1. trigonal NbCo2NiSi5 (P3m1): DFT-PBEsol formation energy from the elements -0.5 eV per atom
2. Mn2AuCuN (P4/mmm): DFT-PBEsol (remark: doubtful) formation energy from the elements -0.2 eV per atom
3. SnZn4S3Se2 (Imm2): vdW-DF2 theoretical E_gap 0.8 eV
4. hexagonal AuRhSe2 (P63/mmc): LAK volume 23 Å^3/atom
5. hexagonal LaCo (P63/mmc), ε_biax = -1% in the (0001) plane: HLE17 electronic density of states near the Fermi level (within about 0.2 eV) 0.878 states/eV per atom, mean magnitude of the group velocity on the Fermi surface 2.263 10⁵ m/s, spin polarisation in the vicinity of the Fermi level -45.48 %, maximum atom-resolved spin moment 1.171 μB
6. tetragonal Hf5Os4Co (P4/mmm), ε_biax = -3% in the (001) plane: HSEsol electronic density of states near the Fermi level (within about 0.2 eV) 0.196 states/eV per atom, maximum atom-resolved spin moment 1.666 μB
7. Hg3Ga2O6 (R-3c), on the lattice of Sr3Ga2O6: DFT-HSE06 theoretical E_gap 2.5 eV
8. monoclinic Ba2SnTe3 (C2/c), ε_biax = +0.75% in the (001) plane: DFT-HSE06 longest Ba–neighbour distance in the first coordination sphere 3.526 Å, strain perpendicular to the (001) plane -0.469 %
9. cubic La3Pt3Bi4 (I-43d): DFT-r2SCAN cell length a 10.23 Å, D_calc 11.41 g cm⁻³, mean nearest-neighbor separation 2.942 Å, shortest Bi–neighbor distance in the first coordination shell 2.861 Å, longest Bi–neighbour distance in the first coordination sphere 2.861 Å
10. trigonal BaPtTeO6 (P312): DD-RSH-CAM theoretical E_gap 5.4 eV
11. HfFePtSi2 (I-4m2): PET-OMat-S (machine-learned potential) volume 15 Å^3/atom
12. triclinic FeNiPt2 (P-1): DFT-HSE06 electronic density of states near the Fermi level (within about 0.2 eV) 0.296 states/eV per atom, spin polarisation in the vicinity of the Fermi level -11.43 %, maximum atom-resolved spin moment 3.660 μB
13. tetragonal CeIrAl4Sn2 (P4/mmm): PET-OMat-S (machine-learned potential) (remark: without LO-TO splitting) maximum zone-center phonon frequency (no LO-TO splitting) 342 1/cm
14. CO2-III (Cmce), -1.2% uniaxial deformation along [100]: HSE06+D3 theoretical Eg (direct) 8.785 eV, reciprocal of the direction-averaged inverse hole effective mass 2.968 mₑ
15. hexagonal CsPbCO3F (P-6m2): DFT-HSE06 theoretical Eg (direct) 5.063 eV
16. α-NiMoO4, ε_biax = +2.4% in the (100) plane: BLYP maximum atom-resolved spin moment 1.543 μB; vs expt.: unstrained NiMoO4 (C2/m): ordered moment = 1.62 μB (for Ni, 1.5 K, neutron powder diffraction)
17. orthorhombic MgGa2Te4 (Aem2): DFT-r2SCAN electron effective mass 0.27 mₑ
18. rhombohedral Ni2AgAl4 (R-3m): MACE-MPA-0 (machine-learned potential) softest optical mode frequency at q = 0 (negative if unstable) 76.74 1/cm
19. tetragonal Sr2ZrRuO6 (I4/m): DFT-HSE06 maximum atom-resolved spin moment 1.562 μB
20. Hf2FeCo6 (C2/m): DFT-r2SCAN electronic density of states near the Fermi level (within about 0.2 eV) 0.947 states/eV per atom, spin polarisation in the vicinity of the Fermi level -56.81 %, maximum atom-resolved spin moment 2.497 μB
21. SrPt4Sn (F-43m): DFT-r2SCAN formation energy from the elements -0.6 eV per atom
22. hexagonal TiTa2 (P63/mmc): r²SCAN+rVV10 volume 18 Å^3/atom
23. orthorhombic IrF4 (Fdd2), ε_biax = -0.5% in the (100) plane: DFT-HSE06 magnetic moment per atom 0.2 μB per atom
24. MgSc2HfO6 (R3): MS0 (remark: doubtful) reciprocal of the direction-averaged inverse hole effective mass 2.798 mₑ